With DFT-HSE06, we obtain for a substitutional nickel impurity at the palladium site (Ni_Pd) in YPt5Pd2 intermetallic (space group Pbam, No. 55) (1 in every 8 substituted) a substitution energy E_sub of -0.37 eV.

Calculations on the cesium titanium selenide CsTiSe2 (space group C2/c, No. 15) with DFT-r2SCAN (remark: doubtful) yield an effective mass of electrons of 1.82 m_e.

Calculations on a neutral missing tantalum atom (v_Ta) (site 3 of 3) in Ta3TiC3Si (space group Cm, No. 8) (24-atom cell, μ_i = μ_i(pure element)) with DFT (LDA) (remark: doubtful: it includes the strain energy of another functional's geometry) yield a formation energy E_f of 4.60 eV.

With SCAN+rVV10, we obtain for the (110) surface of Pd2Au2Ag3 intermetallic (space group C2/m, No. 12) (3.7-Å-thick slab) (remark: doubtful) an E_vac − E_F of 4.80 eV.

With r2SCAN+rVV10+SOC, we obtain for a substitutional aluminum impurity at the germanium site (Al_Ge) in GeSi5 (space group Pm, No. 6) (1 in every 8 substituted) (remark: doubtful: it includes the strain energy of another functional's geometry) a substitution energy E_sub of 0.60 eV.

Calculations on the (11-20) surface of Y5P4Sb (space group R-3m, No. 166) (6.0-Å-thick slab) with PET-OMat-S (machine-learned potential) yield a surface energy per unit area of 1.38 J/m².

With DFT-r2SCAN, we obtain for BeSnPSb (space group Cc) a volume per atom of 23.7 Å3/atom.

With GW (G0W0 from HSE06), we obtain for copper(I) tetrabromoaluminate (space group C2, No. 5) a calculated VBM–CBM gap of 4.93 eV. As measured, CuAlBr4 (P-42c) has an optical gap of 4.39 eV (powder, diffuse reflectance onset).

With DFT-r2SCAN, we obtain for neutral antisite yttrium on the scandium sublattice (Y_Sc) in yttrium scandium gallium nitride YSc2GaN (space group P4/mmm, No. 123) (calculated in a cell of 30 atoms) an average outward movement of the atoms coordinating the defect site of 0.090 Å and a displacement d_max of the most displaced host atom of 0.107 Å.

With r2SCAN+rVV10, we obtain for a neutral lattice vacancy (v_C) in AA-stacked graphite (carbon) (calculated in a cell of 72 atoms) an average outward movement of the atoms coordinating the defect site of 0.029 Å and a displacement d_max of the most displaced host atom of 0.029 Å.

Calculations on the (110) surface of TiTaMoIr (space group F-43m) (6.6 Å film) with DFT-r2SCAN yield a density of states N(E) averaged over approximately E_F ± 0.2 eV of 0.798 states/eV per atom.

Calculations on a neutral missing tantalum atom (v_Ta) (next to 3 Al, 3 Fe, 9 Mn and 1 Ta) in Ta3Mn7FeAl intermetallic (space group P3m1, No. 156) (calculated in a cell of 36 atoms) with DFT-r2SCAN yield a density of states N(E) averaged over approximately E_F ± 0.4 eV of 0.916 states/eV per atom, a near-E_F spin polarization of 15.07 %, a total magnetization of the cell of 37.45 Bohr magnetons and a max. atomic spin moment m_s of 2.143 Bohr magnetons.